formula  symmetry  case  theory  volume per atom [Å3/atom]  measured
AuCu<sub>3</sub>  R-3m  -  EAM (force field)  13.2  AuCu3 (Pm-3m): volume 13.08 Å³/atom (diffraction)
SnS  Cmc2<sub>1</sub>  (001) biaxial strain, ε = -1.5%  rev-vdW-DF2  24.3  unstrained SnS (Pnma): volume 24.54 Å³/atom (diffraction)
Ti<sub>2</sub>CdC MAX phase  -  -  DFT-HSE06  14.8  -
Si7C  I-42m  at 2.5 GPa  vdW-DF2  17.7  -
hexagonal Laves phase Be<sub>2</sub>Mo  -  -  r²SCAN+D3(BJ)-ATM  10.3  -
Rb<sub>2</sub>InLuS<sub>4</sub>  P2/m  -  DFT-r2SCAN  25.9  -
Zn2Ga3InO8  R-3m  -  SevenNet-0 (machine-learned potential)  11.4  -
HfZrAu2  Pmmm  -  DFT-HSE06  19.4  -